Calculated properties

formula  symmetry  case  theory  remark  result  measured
(32̄1̄2) rhombohedral Ti₆NbN₇ surface  R3̄  -  r2SCAN  -  workfunction 2.78 eV  -
triclinic Bi₃Ni₂MnO₃(PO₄)₃  P1̄  -  r2SCAN+U  -  ρ 6.22 g cm⁻³; ΔE vs. competing phases 3 meV/atom  -
cubic FeCoNi₂  F4̄3m  -  r2SCAN  -  bulk modulus B0 202 GPa  -
rhombohedral MgHfS₃  R3c  -  GW (G0W0 from r2SCAN)  -  theoretical band gap Eg 3.00 eV  -
SrScGe  P4/nmm  -  r2SCAN  -  mean atomic volume 27.5 Å^3/atom  -
monoclinic PbSnS₂  P2₁/m  temperature: 300  r2SCAN+rVV10  -  max. principal κL (300 K, BTE, r2SCAN) 2.65 W/m·K; average lattice thermal conductivity κL at room temperature without isotope scattering (Boltzmann transport equation, r2SCAN) 1.77 W/m·K; Γ_4ph/Γ_total of heat-carrying phonons at room temperature (r2SCAN, BTE) 9.0 %; MFP below which phonons contribute 50% of κ_lat at room temperature (r²SCAN, BTE) 11.4 nm; κ_lat along the a axis at room temperature from the phonon Boltzmann equation in r2SCAN 0.88 W/m·K; component of the lattice thermal conductivity tensor along b at room temperature (DFT-r2SCAN, BTE) 2.65 W/m·K  PbSnS2 (alloy, Pnma): thermal conductivity 1.16 W/(m K) (in the basal plane, 295 K)
TlIn3F6  P4/mmm  -  r2SCAN+rVV10  -  ρ 6.28 g cm⁻³; ΔE vs. competing phases 205 meV/atom; E_coh 3.67 eV per atom; DOS at EF 0.19 per eV per atom  -
trigonal Ge₃Te₄  P3̄m1  spin-unpolarized  r2SCAN+rVV10  -  heat of formation -0.04 eV per atom  -
triclinic gallium vanadate  P1̄  -  r2SCAN+U  -  mean atomic volume 12.5 Å^3/atom  -
monoclinic Na₃LiBe₂F₈  C2/m  element: Li  a learned potential, harmonic, on a structure that the potential relaxed and DFT didn't  -  frequency of the softest zone-centre optic mode with a machine-learning interatomic potential (negative when imaginary) -37 cm⁻¹; maximum phonon frequency at Γ from a machine-learned interatomic potential (no NAC) 935 cm⁻¹; phonon ω_min over cell-doubling q (ML potential, < 0 if imaginary) -48 cm⁻¹; frequency of the most unstable phonon mode with a machine-learned interatomic potential (negative, or 0 if all modes are stable) -48 cm⁻¹; maximum phonon frequency (machine-learning potential) 976 cm⁻¹  -
hexagonal sodium sulfide  P6₃/mmc  -  HSE06+D3  -  theoretical smallest direct gap 3.28 eV; ρ 1.99 g cm⁻³; ΔE vs. competing phases 203 meV/atom  Na2S (cubic, Fm-3m): density 1.856 g/cm³ (287 K)
Mg4P6N12Te  R3m  (10-11) surface  r2SCAN  -  surface energy per unit area 1.59 J m-2  -
trigonal Mg₅Ni₈O₁₃  P3  temperature: 300  Boltzmann equation in PET-OMat, on a structure that the potential relaxed and DFT didn't  without scattering by spins  κ_lat along the b axis at room temperature from the phonon Boltzmann equation with a machine-learned potential 8.89 W/m·K; lattice thermal conductivity κL in the c direction at room temperature from the phonon BTE with a machine learning interatomic potential 12.88 W/m·K  -
orthorhombic BiAuO₂  P2₁2₁2₁  -  r2SCAN  -  ρ 10.49 g cm⁻³; ΔE vs. competing phases 62 meV/atom; E_coh 3.62 eV per atom  -
tetragonal Cd₂PI  P4₁2₁2  -  r2SCAN  -  ρ 4.71 g cm⁻³; ΔE vs. competing phases 12 meV/atom; E_coh 2.08 eV per atom  -
LaTh2CuAs4  I-42d  -  r2SCAN  -  bulk modulus B0 85 GPa  -